[PBE] TaNb2P3 in Immm: density of states within about 0.2 eV of the Fermi energy = 0.663 states/eV per atom
[WC] NiAs-type chromium antimonide, +2% uniaxial strain along [11-20]: density of states within about 0.2 eV of the Fermi energy = 0.575 states/eV per atom, Fermi-surface average of v_F = 4.553 10⁵ m/s, spin polarization near the Fermi level = 31.55 %, largest single-site spin moment (m_max) = 2.840 Bohr magnetons [lab value: CrSb (P63/mmc): ordered moment 2.48 μB (for Cr, give or take 0.13, at 1.5 K, by neutron diffraction, on a single crystal)]
[PBE] Ta2TiSi6 in C222, -3% uniaxial strain along [010]: density of states within about 0.2 eV of the Fermi energy = 0.227 states/eV per atom
[AM05] PdTaNbS6, sheet, +3% biaxial strain in its plane: density of states within about 0.2 eV of the Fermi energy = 0.136 states/eV per atom
[PBE] CaF2-type platinum dialuminide: density of states within about 0.2 eV of the Fermi energy = 0.400 states/eV per atom, Fermi-surface average of v_F = 9.839 10⁵ m/s, G_VRH = 39.44 GPa, Young's modulus (Voigt–Reuss–Hill average) = 107.4 GPa, single-crystal elastic constant C11 = 173.1 GPa, single-crystal elastic constant C12 = 108.1 GPa
[r2SCAN] WC-type NbN in P-6m2, +1.5% biaxial strain in the (11-20) plane, other dimensions held: density of states within about 0.2 eV of the Fermi energy = 0.068 states/eV per atom
[LDA] rhombohedral cadmium tin nitride (CdSnN₂) in R3m, on the lattice of ZnSnN2: density of states within about 0.2 eV of the Fermi energy = 0.113 states/eV per atom
[LDA] B2 ruthenium aluminide: density of states within about 0.2 eV of the Fermi energy = 0.770 states/eV per atom, Fermi-surface average of v_F = 5.717 10⁵ m/s, G_VRH = 118.0 GPa, Young's modulus (Voigt–Reuss–Hill average) = 302.6 GPa, single-crystal elastic constant C11 = 353.2 GPa, single-crystal elastic constant C12 = 170.0 GPa [lab value: shear modulus 106 GPa (polycrystal, experimental column of Table 8), Young's modulus 267 GPa]
[SCAN] TiNiGe2 in Pmn21, -0.75% biaxial strain in the (001) plane: density of states within about 0.2 eV of the Fermi energy = 0.446 states/eV per atom
[PBE+D3] tetragonal Ca₂Cd₂O₃S in P4/mmm (remark: doubtful): density of states within about 0.2 eV of the Fermi energy = 0.011 states/eV per atom
[PBE] monoclinic Ti₂PtNiSi₄ in Pm: density of states within about 0.2 eV of the Fermi energy = 0.373 states/eV per atom
[r2SCAN] trigonal TaTiN in P31m: density of states within about 0.2 eV of the Fermi energy = 0.368 states/eV per atom
[PBEsol] CaF2-type nickel disilicide, +2.4% biaxial strain in the (001) plane, other dimensions held: density of states within about 0.2 eV of the Fermi energy = 0.321 states/eV per atom, Fermi-surface average of v_F = 6.962 10⁵ m/s
[PBE] tetragonal VMnN in I4₁md, +1.5% uniaxial strain along [100] (remark: doubtful): density of states within about 0.2 eV of the Fermi energy = 0.535 states/eV per atom, spin polarization near the Fermi level = -30.04 %, largest single-site spin moment (m_max) = 1.758 Bohr magnetons, strain energy = 1.927 meV atom⁻¹, applied uniaxial stress (σ > 0 for tension) = 4.151 GPa
[PBE] rhombohedral Hf₂WMo₂C₅ in R3̄m, -2% biaxial strain in the (0001) plane: density of states within about 0.2 eV of the Fermi energy = 0.479 states/eV per atom
[r2SCAN] trigonal MnFe₂ in P3̄m1: density of states within about 0.2 eV of the Fermi energy = 1.599 states/eV per atom, Fermi-surface average of v_F = 2.972 10⁵ m/s
[PBE] cubic SnPb₃Ge₄ in P4̄3m: density of states within about 0.2 eV of the Fermi energy = 0.134 states/eV per atom
[LDA] trigonal CoRh in P3m1, on the lattice of CoFe (remark: doubtful): density of states within about 0.2 eV of the Fermi energy = 1.305 states/eV per atom, spin polarization near the Fermi level = -8.24 %, largest single-site spin moment (m_max) = 1.290 Bohr magnetons
[optB88-vdW] Si5C4Ge in R3m (remark: doubtful): density of states within about 0.2 eV of the Fermi energy = 0.125 states/eV per atom
[PBE] monoclinic PdPt₃SiGe₃ in Pm: density of states within about 0.2 eV of the Fermi energy = 0.270 states/eV per atom
[WC+SOC] tetragonal La₂Ag₄CaCd in P4/mmm: density of states within about 0.2 eV of the Fermi energy = 0.798 states/eV per atom
[revPBE] VTiO4 in Cmmm: density of states within about 0.2 eV of the Fermi energy = 0.486 states/eV per atom, spin polarization near the Fermi level = 99.96 %, largest single-site spin moment (m_max) = 0.951 Bohr magnetons
[WC] tetragonal RuIrNiSi₆ in I4mm: density of states within about 0.2 eV of the Fermi energy = 0.413 states/eV per atom
[RPBE] orthorhombic CuSn₄ in Ccce (remark: doubtful): density of states within about 0.2 eV of the Fermi energy = 0.445 states/eV per atom